Computed values

Compound  Space group  Method  Remark  Cell volume per atom [Å^3/atom]  expt.
Al2In2AsSb3  Amm2  LDA  -  29.3  -
Pt2GeSi  Pmma  PBE  -  15.6  -
pyrite-type SiP2  -  PET-MAD-S 1.6 (machine-learned potential)  -  15.7  volume = 15.28 Å³/atom (diffraction)
Al2Ga2P3As  Cm, monoclinic  PET-OMat-S (machine-learned potential)  -  21.5  -
ZrHf2GeSi2N8  C2, monoclinic  MACE-MPA-0 (machine-learned potential)  -  12.3  -
GeSSe  P3m1  PBE+D3  -  21.6  -
In4GaSbAs4  Imm2  PBEsol  -  28.3  -
InGa4Sb5  R3m  PBE  -  31.3  -
CaHF  F-43m, cubic  SevenNet-l3i5 (machine-learned potential)  -  13.6  -
Ca2Ti2O5S  Amm2  PW91  -  14.3  -
SnPbSSe  R3m, rhombohedral  PET-OMAD-S (machine-learned potential)  -  26.0  -
chalcopyrite InLiTe2  -  PBE  -  33.9  -
ZnHg2MgTe4  I-4, tetragonal  LDA  -  31.5  -
Sn4Pb4S4Te3Se  R3m, rhombohedral  PBEsol  -  27.6  -
BiSbTe3  P21/m, monoclinic  SevenNet-l3i5+D3(BJ) (machine-learned potential)  -  32.5  -
rutile MoO2  P42/mnm, tetragonal  PBEsol  -  11.2  volume = 11.02 Å³/atom (diffraction)
AlSc4InYN7  Imm2, orthorhombic  PET-OMat-S (machine-learned potential)  -  11.9  -
Ir2MoRuSi8  P2/m, monoclinic  PBEsol  -  14.8  -
SnSi3  P21/m, monoclinic  GFN1-xTB (tight binding)  -  23.8  -
MgCd2Pr  Fm-3m  PBE  -  25.2  -
Sn2Cu2Ag  C2/m, monoclinic  PET-OMAD-S (machine-learned potential)  -  17.5  -
Sb4Se2STe3  Cm, monoclinic  PBEsol  -  28.0  -
NaRb3  Fm-3m, cubic  PBEsol  -  70.1  -
β-NaFeO2-type ZnGeN2  -  PBEsol  -  11.3  volume = 11.40 Å³/atom (diffraction)
NaSbSeTe  Pmn21  LDA  doubtful  27.8  -
GaLiO2  P4/mmm, tetragonal  PBE+D3  -  8.6  GaLiO2 (Pna21): volume = 10.75 Å³/atom (diffraction)
AlScIn4As2N4  P3m1, trigonal  PET-MAD-S 1.6 (machine-learned potential)  -  18.0  -
R-MnO2  -  PET-OMat-S (machine-learned potential)  not the ground state  10.6  volume = 9.87 Å³/atom (diffraction)
zinc-blende SiGe  -  AM05  -  21.5  -
TiGeO4  Pnc2  rigid-ion Morse (force field)  -  9.9  -
In5Ag4Sn3  Cm, monoclinic  PBEsol  -  22.1  -
Ga3AlO6  Cm, monoclinic  PBE  -  10.7  -